Computed values

compound & symmetry & theory & strongest IR peak position [cm⁻¹] & band strength A of the most intense infrared absorption [km/mol per formula unit] & summed intensity of all IR-active modes per unit volume [km/mol per Å³] & IR intensity ratio I$_{max}$/ΣI [%] & maximum phonon frequency ω$_{max}$ at the Gamma point (no NAC) [cm⁻¹] & experiment \\
\hline
KNa$_{2}$B$_{3}$O$_{6}$ & C2/c & r²SCAN & 1439 & 1555 & 48.82 & 22 & 1565 & - \\
AlO(OH) & R3m & r²SCAN+rVV10 & 2430 & 4159 & 211.77 & 63 & 2430 & AlO(OH) (boehmite, orthorhombic, Cmc21): highest zone-centre phonon 3290 cm⁻¹ (powder, 300 K, FTIR) \\
LiNiF3 & Imm2 & PBE+U & 306 & 309 & 23.22 & 24 & 426 & - \\
Ag$_{2}$AlBS$_{4}$ & I-4 & PBEsol & 615 & 1159 & 20.81 & 38 & 615 & - \\